{"formula": "iron palladium antimonide (FePdSb₂)", "sg": "#164", "xc": "r2SCAN+rVV10", "volume per atom [Å³/atom]": 19.7}
{"formula": "As₂S₂Te", "sg": "#62", "xc": "r2SCAN+rVV10", "volume per atom [Å³/atom]": 24.4}
{"formula": "Rh₂S₃ (rhodium(III) sulfide)", "sg": "#148", "xc": "r2SCAN", "volume per atom [Å³/atom]": 17.4, "lab value": "Rh2S3 (Pbcn): volume 15.54 Å³/atom (diffraction)"}
{"formula": "BBe₅NO₅", "sg": "#156", "xc": "r2SCAN", "volume per atom [Å³/atom]": 6.7}
{"formula": "O₆SiW₂", "sg": "#8", "xc": "r2SCAN+rVV10", "volume per atom [Å³/atom]": 11.7}
{"formula": "copper zinc oxide (Cu₂Zn₂O₃)", "sg": "#141", "xc": "r2SCAN", "volume per atom [Å³/atom]": 12.6}
{"formula": "Fe₄S₂Se₃Sn", "sg": "#129", "xc": "r2SCAN+rVV10", "volume per atom [Å³/atom]": 21.2}
{"formula": "sodium samarium bismuth oxide (Na₁₉Sm₁₃Bi₈O₄₀)", "sg": "#1", "xc": "r2SCAN+rVV10", "volume per atom [Å³/atom]": 14.9}
{"formula": "O₇Rb₂Se₂", "sg": "#1", "xc": "r2SCAN", "volume per atom [Å³/atom]": 19.0}
{"formula": "Bi₂SbSe₅", "sg": "#10", "xc": "r2SCAN+rVV10", "volume per atom [Å³/atom]": 29.2}
{"formula": "O₇Sb₂Ti", "sg": "#14", "case": "spin-unpolarized", "xc": "r2SCAN+rVV10", "volume per atom [Å³/atom]": 11.1}
{"formula": "vanadium zinc boride (V₂ZnB₃)", "sg": "#63", "xc": "PBEsol", "volume per atom [Å³/atom]": 9.1}
{"formula": "zirconium carbide (Zr₇C₂)", "sg": "#166", "case": "spin-unpolarized", "xc": "r2SCAN", "volume per atom [Å³/atom]": 19.5}
{"formula": "chromium tin sulfide (Cr₅Sn₂S₆)", "sg": "#164", "xc": "r2SCAN", "volume per atom [Å³/atom]": 17.6}
{"formula": "vanadium aluminum nitride (V₃AlN)", "sg": "#63", "xc": "r2SCAN", "volume per atom [Å³/atom]": 12.0}
{"formula": "cobalt ruthenium arsenide (CoRuAs₄)", "sg": "#10", "xc": "r2SCAN", "volume per atom [Å³/atom]": 16.1}
{"formula": "Ba₃F₄P₂", "sg": "#13", "xc": "r2SCAN", "volume per atom [Å³/atom]": 23.4}
{"formula": "Bi₂C", "sg": "#7", "xc": "r2SCAN+rVV10", "volume per atom [Å³/atom]": 26.2}
{"formula": "In₂Te₃ (indium(III) telluride)", "sg": "#160", "case": "spin-unpolarized", "xc": "r2SCAN+rVV10", "volume per atom [Å³/atom]": 34.5, "lab value": "In2Te3 (F-43m): volume 35.18 Å³/atom (diffraction)"}
{"formula": "zirconium telluride (Zr₂Te₅)", "sg": "#12", "xc": "r2SCAN+rVV10", "volume per atom [Å³/atom]": 28.3}
{"formula": "barium lanthanum oxide (BaLa₃O₃)", "sg": "#221", "xc": "r2SCAN", "volume per atom [Å³/atom]": 21.0}
{"formula": "Bi₂NiS₆Si", "sg": "#2", "xc": "r2SCAN+rVV10", "volume per atom [Å³/atom]": 21.2}
{"formula": "MnAuF3", "sg": "P4mm", "xc": "r2SCAN+U", "volume per atom [Å³/atom]": 15.2}
{"formula": "HgNbSe3", "sg": "C2", "xc": "r2SCAN+rVV10", "volume per atom [Å³/atom]": 27.3}
{"formula": "indium silicide (InSi)", "sg": "#164", "xc": "r2SCAN", "volume per atom [Å³/atom]": 23.0}
{"formula": "Ca₃La₂MgO₁₂Ta₂", "sg": "#1", "xc": "r2SCAN", "volume per atom [Å³/atom]": 13.0}
{"formula": "lanthanum manganese iridium nitride (La₂MnIrN₄)", "sg": "#12", "xc": "r2SCAN", "volume per atom [Å³/atom]": 14.4}
{"formula": "titanium niobium oxide (Ti₂Nb₆O₁₁)", "sg": "#12", "xc": "r2SCAN+U", "volume per atom [Å³/atom]": 12.4}
{"formula": "praseodymium cobalt hydride (PrCoH)", "sg": "#141", "case": "spin-unpolarized", "xc": "r2SCAN", "volume per atom [Å³/atom]": 16.8}
{"formula": "Mg2WFe", "sg": "P4/nmm", "xc": "r2SCAN", "volume per atom [Å³/atom]": 18.1}
{"formula": "Ti-Mo-Co compound TiMo₄Co₃", "sg": "#166", "xc": "r2SCAN", "volume per atom [Å³/atom]": 14.0}
{"formula": "lanthanum aluminum tungsten nitride (La₂AlWN₅)", "sg": "#19", "xc": "r2SCAN", "volume per atom [Å³/atom]": 15.3}